DFT results

Q: What does MACE-MPA-0 (machine-learned potential) give for a neutral Se vacancy defect (site 1 of 3) in Tl2SiSe3 in P-1 (pure-element reservoirs, 36-atom supercell)?
A: The formation enthalpy is 1.85 eV.

Q: What does mTASK give for Rb2AgCrCl6 in R-3?
A: The maximum local spin moment is 3.310 μ_B.

Experimentally, Co0.25Pt0.75 (Pm-3m) has a saturation moment per atom of 0.7 μB.
Q: What does vdW-DF give for CoPt3 in Pmmm?
A: The net spin moment is 0.72 Bohr magnetons per atom.

Task: estimate the PBEsol+SOC result for Y3MnAl3Si2 in P-62m (remark: not the ground state).
Answer: theoretical band gap 0.00 eV

Q: What does LDA give for La2Ni4P3 in I-4m2?
A: The density of electronic states g(E) within roughly 0.2 eV on either side of the Fermi level is 0.303 states/eV per atom.

Q: What does PBEsol give for neutral interstitial Si in Hf2CoNi2Si4 in P3m1 (36-atom supercell)?
A: The density of electronic states g(E) within roughly 0.4 eV on either side of the Fermi level is 0.448 states/eV per atom.

Task: estimate the PBEsol result for the (100) surface of BiF3 in Pnma (9.8 Å film).
Answer: CBM depth below vacuum 3.10 eV

Task: estimate the HSE06 result for a neutral As antisite on the In site (site 7 of 7) in ordered In0.875Ga0.125As0.125Sb0.875 in Cm (48-atom supercell).
Answer: theoretical ε(lowest unoccupied) − ε(highest occupied) 0.000 eV

Q: What does PBEsol give for the (110) facet of FrTlCl3 in Fm-3m (11.7 Å thick)?
A: The specific surface energy is 0.13 J m-2.

Q: What does HSE06 give for the (010) facet of La2ZnSi in P21/m (6.2 Å thick)?
A: The theoretical band gap is 0.00 eV.

Task: estimate the HSE06 result for a film, in (100) orientation, of Ba2Au5Ga (slab thickness of about 10 Å, indexed in the ordered cell, Au atoms nearest the surface replaced with Zn) (remark: doubtful: this k-mesh is coarse for a metal).
Answer: workfunction 3.62 eV

Task: estimate the RPA@r²SCAN result for Ni3PdAl4 in R3.
Answer: E_mix (ref. PdAl and NiAl, both P213) 8.319 meV atom⁻¹

Task: estimate the vdW-DF-cx result for Ir-site In in IrSn2 in Fm-3m (1/8 substitution).
Answer: density of electronic states g(E) within roughly 0.4 eV on either side of the Fermi level 0.350 states/eV per atom

Task: estimate the GAM result for CuGaAl in P4/nmm.
Answer: density of electronic states g(E) within roughly 0.2 eV on either side of the Fermi level 0.276 states/eV per atom

Q: What does PBEsol give for the (101) facet of D1a WNi4 (11.9 Å thick)?
A: The theoretical band gap is 0.00 eV.

Q: What does HSE06 give for the (11-20) surface of KPtO6I in P312 (7.8 Å film)?
A: The CBM depth below vacuum is 4.99 eV.

Q: What does PBEsol give for BaTa2O6 (barium metatantalate) in C2/m (remark: without LO-TO splitting)?
A: The highest Γ-point phonon frequency is 835 cm⁻¹.

Task: estimate the HSE06 result for the (100) facet of IrF4 (iridium(IV) fluoride) in Fdd2 (9.4 Å thick).
Answer: CBM depth below vacuum 6.86 eV

Q: What does LDA give for ordered PbS0.2Se0.8 in I4/m (remark: doubtful: it includes the strain energy of another functional's geometry)?
A: The E_f is -0.52 eV per atom.

Q: What does WC give for Ba6Sr5Ca in C2/m?
A: The density of electronic states g(E) within roughly 0.4 eV on either side of the Fermi level is 1.191 states/eV per atom.

Task: estimate the MACE-MPA-0 (machine-learned potential) result for Fe substituting for Cr in CrCuAl2 in P4/mmm (1 in 8).
Answer: energy of substitution -0.50 eV

Q: What does MACE-MPA-0 (machine-learned potential) give for Ta3W4Mo2 in P-3m1?
A: The mean atomic volume is 16.6 A^3/atom.

Q: What does PET-OMat-S (machine-learned potential) give for a neutral Ni vacancy defect (6-fold site) in AuNi5Te8 in I-4m2 (pure-element reservoirs, 28-atom supercell)?
A: The formation enthalpy is 1.20 eV.

Task: estimate the LDA result for the (11-20) facet of Pb2CdSTe2 in P-3m1 (8.7 Å thick) (remark: doubtful: it includes the strain energy of another functional's geometry).
Answer: specific surface energy 0.39 J m-2

Q: What does HSE06 give for the (100) facet of BaCu2GaS4 in I-42m (9.5 Å thick)?
A: The theoretical band gap is 0.00 eV.

Q: What does r2SCAN give for a neutral Al antisite on the Cr site (next to 10 Al and 4 Cr) in CrAl in Pnma (32-atom supercell) (remark: doubtful: the moment doesn't fit the electron count, so bands are partly filled on this k-mesh)?
A: The theoretical ε(lowest unoccupied) − ε(highest occupied) is 0.000 eV.

Task: estimate the r2SCAN result for In6Ga3BP4As6 in C2.
Answer: mean bond length at the Ga site for 4-fold coordination 2.489 Å and mean bond length at the B site for 4-fold coordination 2.133 Å

Task: estimate the HSE06 result for La2Ti2O7 (lanthanum dititanate) in C2/m.
Answer: E_f -3.45 eV per atom

Task: estimate the r²SCAN+rVV10 result for the (100) facet of Sr2MnO3F in P4/nmm (3.8 Å thick) (remark: not the ground state).
Answer: valence band maximum below the vacuum level 3.86 eV

Q: What does MACE-MPA-0 (machine-learned potential) give for a neutral Ga vacancy defect in SrZn3Ga in I4mm (pure-element reservoirs, 25-atom supercell)?
A: The formation enthalpy is 1.16 eV.

Q: What does r2SCAN give for the (100) facet of ZrCo2As2 in P4/nmm (7.9 Å thick)?
A: The net spin moment is 0.27 Bohr magnetons per atom.

Task: estimate the r2SCAN result for Sb substituting for Ta in TaSi2 in P3112 (1 in 9).
Answer: density of electronic states g(E) within roughly 0.4 eV on either side of the Fermi level 0.291 states/eV per atom